Simulation summary

## NaInS2 (R-3m, no. 166)
DFT (LDA) results
harmonic average of the effective mass of holes over crystal directions: 0.744 m_e

## BeZnS2 (P-4m2, no. 115), +0.5% [100] uniaxial strain
DFT-r2SCAN results
harmonic average of the effective mass of holes over crystal directions: 0.462 m_e
strain-induced change in total energy: 0.149 meV per atom
uniaxial tensile stress (negative in compression): 0.634 GPa

## Li4I3Br (Pm-3m, no. 221)
DFT (LDA) results
harmonic average of the effective mass of holes over crystal directions: 0.757 m_e
G_Hill: 17.77 GPa
modulus of elasticity (Hill average): 43.80 GPa
maximum phonon frequency at Γ (simulation cell): 228.3 cm^-1
ν (Hill average): 0.232
aggregate compressional wave velocity V_P: 3.411 km s⁻¹

## PbCdSe2 (R-3m, no. 166)
DFT (LDA) results
remark: doubtful: the gap is so narrow that the bands may be inverted
harmonic average of the effective mass of holes over crystal directions: 0.389 m_e

## lithium indium oxide (LiInO2) (I4_1/amd, no. 141), ε_biax = +2% in the (001) plane
PBE+D3 results
remark: doubtful
harmonic average of the effective mass of holes over crystal directions: 1.397 m_e

## T2-MgAl2C2
DFT-PBEsol results
harmonic average of the effective mass of holes over crystal directions: 0.608 m_e

## B3 aluminum phosphide
DFT-PBE results
harmonic average of the effective mass of holes over crystal directions: 0.352 m_e

## scheelite SrWO4 (I41/a)
DFT-r2SCAN results
remark: doubtful
harmonic average of the effective mass of holes over crystal directions: 2.463 m_e

## 3C-SiC (F-43m), at 5 GPa
SCAN results
harmonic average of the effective mass of holes over crystal directions: 0.482 m_e
expt.: SiC (3C, F-43m) at ambient pressure: hole mass = 0.45 m_e

## RbN3 (P4/mmm), at 4 GPa
SCAN results
remark: doubtful
harmonic average of the effective mass of holes over crystal directions: 1.807 m_e

## B1 lithium chloride
DFT-PBE results
remark: doubtful
harmonic average of the effective mass of holes over crystal directions: 1.186 m_e

## LiBGeO4 (I-4), +0.8% biaxial strain in the (001) plane
DFT-PBEsol results
remark: doubtful
harmonic average of the effective mass of holes over crystal directions: 4.072 m_e

## half-Heusler titanium cobalt antimonide
DFT (LDA) results
remark: doubtful
harmonic average of the effective mass of holes over crystal directions: 0.759 m_e
expt.: hole mass = 1.9 m_e (half-Heusler C1b, single crystal, heavy holes, ARPES)

## Cd2SSe (P-4m2, no. 115), ε_biax = -1.6% in the (001) plane
WC results
harmonic average of the effective mass of holes over crystal directions: 0.172 m_e

## Cs3NaF4 (Pm-3m, no. 221)
DFT-PBEsol results
remark: doubtful
harmonic average of the effective mass of holes over crystal directions: 1.581 m_e

## cubic barium fluoride
MS2 results
remark: doubtful
harmonic average of the effective mass of holes over crystal directions: 3.794 m_e